Computed values

r2SCAN gives Cs<sub>2</sub>CuCrO<sub>4</sub> (Cmc2<sub>1</sub>) a max. atomic spin moment m<sub>s</sub> of 1.220 μ_B.

MACE-MPA-0 (machine-learned potential) predicts that SrSi<sub>2</sub> (R-3m) has a formation energy from the elements of -0.35 eV atom⁻¹. When SrSi2 (I41/amd) is measured, the formation enthalpy is -120.9 kJ/mol (298 K, Knudsen effusion mass spectrometry and weight loss).

optB88-vdW predicts that In3GaAl2N6 (P3m1) has a calculated E<sub>g</sub> (direct) of 0.317 eV.

PBEsol gives WS<sub>3</sub> (P4/mbm) a density of 3.686 g/cm^3, a mean nearest-neighbor separation of 2.166 Å, an a-axis lattice constant of 11.55 Å, a lattice parameter c of 3.784 Å and a shortest distance between tungsten and a neighbouring atom of 2.122 Å.

r2SCAN predicts that 2H-WSe<sub>2</sub> (P6<sub>3</sub>/mmc) (shear strain of +3% between the [1-100] and [0001] directions) (remark: doubtful) has a conduction-band effective mass of 0.45 m_0.

HSE06 gives ZnSnSi<sub>2</sub>O<sub>7</sub> (C2) a calculated bandgap energy of 5.02 eV.

MACE-MPA-0 (machine-learned potential) gives layered perovskite Sr2RuO4 (I4/mmm) a cell volume per atom of 14.1 A^3/atom. Experiment gives Sr2RuO4 (I4/mmm) a volume of 13.75 Å³/atom (diffraction).

PBEsol gives alpha-PbF2 (Pnma) a conduction-band effective mass of 0.87 m_0.

MACE-MPA-0 (machine-learned potential) predicts that Mg3CdZn2O6 (Cm) (-3% uniaxial strain along [010]) has a cell volume per atom of 12.8 A^3/atom.

PBEsol predicts that ordered Si<sub>0.5</sub>Ge<sub>0.5</sub> (P3m1) (+1% equibiaxial strain in (0001)) has a strain energy per atom of 2.597 meV per atom and a half-trace of the in-plane stress tensor (compression negative) of 1.923 GPa.

PBEsol predicts that Sr<sub>2</sub>HfTiO<sub>6</sub> (Amm2) (shear strain of +4.5% between the [001] and [100] directions) (remark: doubtful) has a direction-averaged hole mass m<sub>h</sub> (harmonic mean) of 1.316 m_0.

SCAN predicts that ordered Sn<sub>0.0625</sub>Ge<sub>0.0625</sub>Si<sub>0.875</sub> (P-42m) (remark: doubtful: it includes the strain energy of another functional's geometry) has a formation energy from the elements of 0.05 eV atom⁻¹.

GFN1-xTB (tight binding) predicts that In<sub>2</sub>Ga<sub>5</sub>P<sub>7</sub> (R3m) (uniaxial strain ∥ [1-100]: +4.5%, transverse dimensions constant) has a strain energy per atom of 16.54 meV per atom and a longitudinal stress in uniaxial tension (+) or compression (−) of 4.879 GPa.

PBE gives ordered Sn<sub>0.5</sub>Si<sub>0.5</sub>O<sub>2</sub> (Cmmm) (-0.5% [001] uniaxial strain) a cell volume per atom of 10.2 A^3/atom.

PET-OMAD-S (machine-learned potential) gives NaAgCl<sub>2</sub> (P3m1) a polycrystalline shear modulus in the Voigt-Reuss-Hill approximation of 12.11 GPa, a Young's modulus (Voigt–Reuss–Hill average) of 32.50 GPa, a C11 of 49.82 GPa, a C12 of 25.52 GPa, a C13 of 28.12 GPa and a C33 of 44.79 GPa.

PET-MAD-S 1.6 (machine-learned potential) gives CsRbSbTlCl<sub>6</sub> (F-43m) a formation energy from the elements of -1.57 eV atom⁻¹.